DFT results

| Crystal | Symmetry | Case | Method | Remark | Result | measured |
|---|---|---|---|---|---|---|
| In₃GaSe₂S₂ | No. 156 | +1.5% biaxial strain in the (0001) plane | rev-vdW-DF2 | - | energy relative to the unstrained structure 2.859 meV per atom; average in-plane stress (tensile positive) 1.109 GPa | - |
| NiSeO₃ | No. 62 | - | r²SCAN | - | maximum site-projected spin moment 1.670 Bohr magnetons | ordered moment 2.11 μB (perovskite, for Ni, 2.3 K, neutron powder diffraction) |
| tungsten ruthenium oxide (WRu₃O₈) | No. 47 | - | LDA | - | theoretical band-gap energy 0.00 eV | - |
| spinel ZnAl₂S₄ | - | +1.6% uniaxial strain along [110] | GGA-PBE | - | theoretical band-gap energy 2.29 eV | unstrained ZnAl2S4 (spinel, Fd-3m): band gap 3.42 eV |
| sodium lithium cadmium bromide (Na₃Li₃CdBr₈) | No. 12 | -0.75% biaxial strain in the (100) plane | GGA-PBEsol | - | energy relative to the unstrained structure 0.357 meV per atom; average in-plane stress (tensile positive) -0.315 GPa | - |
| ordered Zr₀.₅Hf₀.₅O₂ | No. 11 | at 6 GPa | r²SCAN | - | a 6.238 Å; cell length b 3.557 Å; unit-cell edge length c 6.238 Å; ρ 8.550 g cm⁻³; mean distance to the closest neighbouring atom 2.059 Å; average Hf-site bond length (6 nearest neighbors) 2.142 Å | - |
| manganese nickel aluminum oxide (MnNiAlO₄) | No. 74 | - | PBE+U | - | maximum site-projected spin moment 4.280 Bohr magnetons | - |
| Pb2SnHfS6 | Amm2 | on the lattice of Pb2SnTiS6 | GGA-PBEsol | - | theoretical band-gap energy 1.55 eV | - |
| Ge4SSeTe2 | - | sheet, +3% biaxial strain in its plane | GGA-PBE | doubtful | E_vac − E_CBM 3.98 eV | - |
| tungsten rhenium sulfide (WReS₄) | No. 187 | - | optB88-vdW | - | electronic DOS in a window of about ±0.2 eV centered on the Fermi energy 0.560 states/eV per atom; spin polarization ratio near the Fermi energy 13.55 %; maximum site-projected spin moment 0.340 Bohr magnetons | - |
| ordered Cd₀.₅Zn₀.₅Te | No. 115 | - | GW (G0W0@PBE) | - | theoretical band-gap energy 1.69 eV | - |
| rubidium platinum chloride (Rb₂PtCl₆) | No. 225 | on the lattice of K2PtCl6 | GGA-PBEsol | - | lowest optical-branch frequency at the BZ center (negative for an imaginary mode) 55.11 cm-1; average electronic part of the relative permittivity 3.556; polarization-averaged long-wavelength refractive index 1.886; Δn (ne − no) 0.000 | unstrained Rb2PtCl6 (Fm-3m): refractive index 1.817 (powder, at 589 nm, grain immersion in white light) |